Computed values

formula  symmetry  case  experimental value  theory  calculated band gap [eV]
LiIO3  P63  -  band gap 4.43 eV (experimental indirect gap at room temperature)  r2SCAN  3.69
ordered Sc0.5In0.5N  P4/mmm  applied [001]–[110] shear of +3.6%  -  PBE  0.42
zinc-blende aluminum monophosphide  F-43m  -  band gap 2.5 eV (sphalerite, 298 K)  PBEsol  1.45
halite (common salt)  -  -  band gap 8.75 eV (at an uncertain temperature)  PBEsol+D3  5.16
zinc-blende ZnO  -  uniaxially strained by -1% along [001]  unstrained ZnO (zinc blende, F-43m): band gap 3.27 eV  PBEsol  0.59
Na1 Nb1 S2  P6_3/mmc  -  -  r2SCAN  0.79
half-Heusler VCoSn  -  -  -  LDA  0.65
ordered CdTe0.5Se0.5  Cm  -  -  HSE06@PBE  1.21
B1 calcium monoselenide  -  uniaxially strained by +0.75% along [001]  unstrained CaSe (NaCl structure, Fm-3m): band gap 3.85 eV (2 K, indirect, X-Gamma)  optB88-vdW  2.05
As1 Mg3 Sb1  C2/m  -  -  PBEsol  0.39
cubic zinc monosulfide  -  at 1.5 GPa  ZnS (sphalerite, F-43m) at ambient pressure: band gap 3.54 eV (298 K)  PBE0@PBE  4.24
ordered W0.5Mo0.5  P2_1/m  -  -  PBEsol  0.00